Computed values

zinc-blende GaSb (F-43m), +2% uniaxial strain along [001] by PBE → volume 30.2 Å³/atom
bromellite (BeO) by GW (G₀W₀@LDA) → theoretical band gap 10.70 eV [measured: band gap = 10.6 eV (wurtzite)]
ordered CdIn0.5Ga1.5O4 (R-3m) by MACE-MPA-0 (machine-learned potential) → bulk modulus 139 GPa
ordered Ge0.9Si0.1 (R3m) by Tersoff (force field) → elastic Debye temperature 394.3 K
CoNi3GeSi3 (Pm) by SevenNet-l3i5 (machine-learned potential) → shear modulus (Hill average) 43.28 GPa, Young's modulus (Hill average) 119.9 GPa, Poisson's ratio (Hill average) 0.385, longitudinal speed of sound in a polycrystal 5.934 km/s, transverse speed of sound in a polycrystal 2.568 km/s, elastic Debye temperature 373.2 K
ordered Hf0.5Zr0.5Cl4 (P-1), -3.6% biaxial strain in the (100) plane by PET-MAD-S 1.6+D3(BJ) (machine-learned potential) → volume 26.4 Å³/atom
ordered SrZr0.5Ti0.5O3 (P4mm) by rigid-ion Morse (force field) (remark: doubtful) → energy relative to the I4/m structure 23.54 meV/atom
LiInSn2O6 (Pmm2), -1% biaxial strain in the (001) plane by MACE-MPA-0+D3(BJ) (machine-learned potential) → energy relative to the unstrained cell 1.787 meV/atom, mean in-plane stress, positive in tension -2.082 GPa
matlockite-type BaFI (P4/nmm), +0.8% uniaxial strain along [100] by HSE06@PBE → theoretical smallest direct gap 4.813 eV
bcc Nb, -1.5% biaxial strain in the (001) plane by GFN1-xTB (tight binding) → volume 18.8 Å³/atom [measured: unstrained Nb (Im-3m): volume = 18.56 Å³/atom (diffraction)]
ordered Mg0.5Zn0.5Te (P3m1), +2% biaxial strain in the (0001) plane, other dimensions held by LDA → theoretical smallest direct gap 1.139 eV
TaScB4 (Pmmm) by r²SCAN (remark: doubtful: it includes the strain energy of another functional's geometry) → formation energy -0.93 eV/atom
FeReO5 (P4/n) by r²SCAN → magnetic moment 0.00 μB/atom
Ga4Sb3P (P-43m) by optB88-vdW → volume 28.0 Å³/atom
Au4In (P-6m2) by PBE+D3(BJ) (remark: doubtful: it includes the strain energy of another functional's geometry) → formation energy 0.03 eV/atom
Bi2Te3 (R-3m) by PET-OMat-S+D3(BJ) (machine-learned potential) → elastic constant C44 26.49 GPa, Poisson's ratio (Hill average) 0.312 [measured: C44 = 25 GPa (Brillouin scattering near the c axis)]
ordered Cd0.5Zn0.5Se (P-4m2) by Stillinger-Weber (force field) (remark: without LO-TO splitting) → highest zone-center phonon 315 cm-1
Hf4CN2 (Cccm) by PBE (remark: doubtful: it includes the strain energy of another functional's geometry) → energy relative to the I-4m2 order 0.221 meV/atom
AlInO3 (R3c) by PBEsol → formation energy -2.32 eV/atom
Ga3P2N (Cc) by HSE06@PBE → theoretical smallest direct gap 1.976 eV
ZnMg2O3 (Immm), +4.5% biaxial strain in the (001) plane by GLLB-SC (remark: doubtful) → hole mass (harmonic mean over directions) 2.978 m_e
AlNi6Ru (P4/mmm), +1.6% uniaxial strain along [110] by PBEsol → magnetic moment 0.40 μB/atom
SnNiCoO4 (Imma) by PBE+U → formation energy -1.65 eV/atom
ordered GaTe0.25Se0.25S0.5 (P3m1), +1.6% biaxial strain in the (0001) plane by PBE+D3(BJ) (remark: without LO-TO splitting) → highest zone-center phonon 316 cm-1
ordered Sn0.25Si0.25Ge0.5O2 (P2/m), +2.25% shear strain between [001] and [010] by PBE (remark: without LO-TO splitting) → highest zone-center phonon 814 cm-1
Ta2SnMnO8 (C2/m), +1.6% biaxial strain in the (100) plane by PET-OMat-S (machine-learned potential) → volume 15.4 Å³/atom
ordered In0.5Al0.5As (F-43m), on the lattice of InAlP2 by PBEsol → hole mass (harmonic mean over directions) 0.196 m_e
ZnPtTaZr (P4mm) by PBEsol → formation energy -0.34 eV/atom
ordered Sn0.5Ge0.5S0.25Se0.75 (Pm) by revPBE → hole mass (harmonic mean over directions) 0.450 m_e
Fe2Na4Rb2O5 (P4_2/mnm) by PBE+U → formation energy -1.52 eV/atom
FeAl2B6 (C2/m) by PBEsol → formation energy -0.08 eV/atom
fluorite RuO2 by LDA → theoretical band gap 0.59 eV [measured: RuO2 (phase not stated): band gap = 0 eV (metallic, no gap)]